DFT results

Tl2AlF5 in I4mm, no. 107 was studied in vdW-DF3-opt1, where its volume per atom equals 18.6 Å³/atom. Measurements on Tl2AlF5 (Cmcm) find a volume of 19.32 Å³/atom (diffraction).

Within DFT-r2SCAN, Sc2Cu2Al2InSn in Cmmm, no. 65 is found to have a volume per atom of 17.8 Å³/atom.

Within BEEF-vdW, ordered Hf0.25Zr0.75CoNiIn in P-43m, no. 215 (remark: doubtful) is found to have a volume per atom of 15.8 Å³/atom.

Within DFT-r2SCAN, YPd in P21/m, no. 11 is found to have a volume per atom of 22.4 Å³/atom.

Within DFT-r2SCAN, LiGdS2 in R-3m is found to have a volume per atom of 20.8 Å³/atom.

Bi2SO6 in C2/c, no. 15 was studied in DFT-HSE06, where its volume per atom equals 13.3 Å³/atom.

FeSN in Pmn21 was studied in DFT-PBEsol, where its volume per atom equals 9.9 Å³/atom.

Within DFT-r2SCAN, Tl2MnBrCl5 in I4mm, no. 107 is found to have a volume per atom of 26.3 Å³/atom.

Within GFN1-xTB (tight binding), ordered In0.25Ga0.75As0.75P0.25 in Cm, no. 8 is found to have a volume per atom of 23.9 Å³/atom.

Within EAM (force field), FePtNi2 in Pm, no. 6 is found to have a volume per atom of 11.6 Å³/atom.

BaRhPdSb2 in P4/nmm, no. 129 was studied in DFT-PBEsol, where its volume per atom equals 23.0 Å³/atom.

ordered GaTe0.375Se0.625 in Cm, no. 8 was studied in r2SCAN+D3(BJ), where its volume per atom equals 26.7 Å³/atom.

Within MACE-MPA-0 (machine-learned potential), AuAg2S2 in I4/mmm, no. 139 is found to have a volume per atom of 21.8 Å³/atom.

Pd3Sn4 in C2/m, no. 12 was studied in DFT-PBEsol, where its volume per atom equals 20.8 Å³/atom.

Al2GaPN2 in C2, no. 5 was studied in DFT-r2SCAN, where its volume per atom equals 11.4 Å³/atom.

Within MS-B86bl, Sc6RuTeSe in P-6 is found to have a volume per atom of 21.5 Å³/atom.